{"formula": "Gd₃InSi", "sg": "Cmmm", "xc": "r²SCAN", "formation energy [eV per atom]": -0.63}
{"formula": "ordered Ta₀.₅Nb₀.₅S₂", "sg": "P6̄m2", "xc": "rev-vdW-DF2", "formation energy [eV per atom]": -1.13}
{"formula": "Cs₃AgCoO₄", "sg": "Immm", "xc": "r²SCAN", "volume [Å³ per atom]": 26.4}
{"formula": "gamma-TeO2", "sg": "P212121", "xc": "PBE", "magnetic moment [μB per atom]": 0.00}
{"formula": "Na₂₃Tb₃Mn₁₀O₃₆", "sg": "C2", "xc": "r2SCAN+U", "remark": "4f moments left out; the magnetic order is undecided", "largest atomic moment [μB]": 2.77, "magnetisation [T]": 0.27, "lead of parallel spins over the best other order [meV per magnetic atom]": -2}
{"formula": "KCaYSe₃", "sg": "P2₁/m", "xc": "HSE06", "theoretical band gap [eV]": 2.76}
{"formula": "Mg₂Ag", "sg": "P6̄2m", "xc": "PBE", "volume [Å³ per atom]": 20.0}
{"formula": "CrFe₂GaGe₂", "sg": "Amm2", "xc": "r²SCAN", "remark": "the magnetic order is undecided", "magnetic moment [μB per atom]": 0.00}
{"formula": "HgSiO₃", "sg": "Pnma", "xc": "r²SCAN", "density [g/cm³]": 6.48, "energy above competing phases [meV/atom]": 46, "cohesive energy [eV/atom]": 4.66}
{"formula": "NiHfCl₆", "sg": "R3̄", "xc": "r2SCAN+U", "formation energy [eV per atom]": -1.64}
{"formula": "Ti₅Sn₃C", "sg": "P6₃/mcm", "xc": "r²SCAN", "magnetic moment [μB per atom]": 0.00}
{"formula": "LaAcTi₂O₆", "sg": "R32", "xc": "r²SCAN", "lead of parallel spins over the best other order [meV per magnetic atom]": 4}
{"formula": "Li4CuZnO4", "sg": "Pmm2", "xc": "r²SCAN", "remark": "the magnetic order is undecided", "largest atomic moment [μB]": 0.62, "magnetisation [T]": 0.12, "lead of parallel spins over the best other order [meV per magnetic atom]": 1}
{"formula": "HfMoB2", "sg": "Amm2", "xc": "r²SCAN", "volume [Å³ per atom]": 11.4}
{"formula": "GdRuZn₂", "sg": "Fm3̄m", "xc": "r²SCAN", "formation energy [eV per atom]": -0.10}
{"formula": "Y₂Fe₃Ni", "sg": "R3̄m", "xc": "r²SCAN", "density [g/cm³]": 6.80, "energy above competing phases [meV/atom]": 80, "cohesive energy [eV/atom]": 4.54, "states at Fermi level [per eV per atom]": 0.71}
{"formula": "CuMn2O4", "sg": "I41/a", "experimental value": "CuMn2O4 (Fd-3m): volume 10.25 Å³/atom (diffraction)", "xc": "r2SCAN+U", "volume [Å³ per atom]": 10.5}
{"formula": "LiAgB₂O₄", "sg": "P1", "xc": "r2SCAN+rVV10", "formation energy [eV per atom]": -2.10}
{"formula": "LaHfCo₆B₄", "sg": "Pmmm", "xc": "r²SCAN", "formation energy [eV per atom]": -0.36}
{"formula": "BrCl", "sg": "Pbam", "xc": "HSE06", "theoretical band gap [eV]": 2.51}
{"formula": "SrCu₂", "sg": "I4₁/amd", "xc": "r²SCAN", "volume [Å³ per atom]": 21.9}
{"formula": "Ca₃La₂Te₆", "sg": "R3̄m", "xc": "HSE06", "theoretical band gap [eV]": 1.94}
{"formula": "KBaFeH₆", "sg": "F4̄3m", "xc": "r²SCAN", "density [g/cm³]": 3.24, "energy above competing phases [meV/atom]": 23, "cohesive energy [eV/atom]": 2.72, "states at Fermi level [per eV per atom]": 0.99}
{"formula": "HfNbPt2", "sg": "Amm2", "xc": "r²SCAN", "formation energy [eV per atom]": -0.85}
{"formula": "Y₂RhSi₃", "sg": "P6/mmm", "xc": "PBE", "formation energy [eV per atom]": -0.94}
{"formula": "HfOsGe", "sg": "Pnma", "xc": "r²SCAN", "density [g/cm³]": 14.79, "energy above competing phases [meV/atom]": 40, "cohesive energy [eV/atom]": 6.75}
{"formula": "EuCuBeSi₂", "sg": "I4̄m2", "xc": "r²SCAN", "shear modulus [GPa]": 71.8, "Young's modulus [GPa]": 173}
{"formula": "BaWO4", "sg": "I-4", "experimental value": "BaWO4 (I41/a): formation enthalpy -407 kcal/mol (298 K)", "xc": "PBE0", "formation energy [eV per atom]": -2.54}
{"formula": "Er3Nb2B10", "sg": "P6/mmm", "xc": "PBE", "remark": "4f moments left out", "magnetic moment [μB per atom]": 0.00}
{"formula": "TiGeSi₄O₁₂", "sg": "I4̄", "xc": "r²SCAN", "magnetic moment [μB per atom]": 0.00}
{"formula": "NaMnP", "sg": "P4/nmm", "experimental value": "density 3.13 g/cm³ (Cu2Sb type, measured density)", "xc": "PBE", "density [g/cm³]": 3.34, "energy above competing phases [meV/atom]": -19, "cohesive energy [eV/atom]": 3.31}
{"formula": "BaHgO₂", "sg": "R3̄m", "experimental value": "BaHgO2 (P6322): volume 20.59 Å³/atom (diffraction)", "xc": "r2SCAN+rVV10", "volume [Å³ per atom]": 23.4}